Calculated properties

(112̄0)-oriented ordered Sn₀.₂₅Ge₀.₇₅ surface in P3m1, 4.2 Å film, hydrogen-capped by PBEsol → ionization potential (IP) 5.34 eV
fcc Co, neutral carbon interstitial defect (Cᵢ), 27-atom cell by PBEsol → D(E) averaged from about 0.4 eV below to about 0.4 eV above E_F 1.113 states/eV per atom, spin polarization near the Fermi level -53.08 %, cell spin magnetic moment 40.14 μB, largest local magnetic moment (spin contribution) 1.741 μB
ordered Mg₀.₅Hg₀.₅S in R3m, phosphorus at the sulfur position (P_{S}) (next to 1 Hg and 3 Mg), 1 in 14 by PBE → a 4.140 Å, cell length c 20.21 Å, average nearest-neighbor distance at the 4-coordinate dopant site 2.497 Å, volume change per atom 0.280 %
rutile O₂V by MACE-MPA-0 (machine-learned potential) (remark: doubtful: it relaxed to a cell whose proportions differ from the given one's by over 8%) → average volume per atom 10.3 Å³ per atom [observed: volume 9.77 Å³/atom (diffraction)]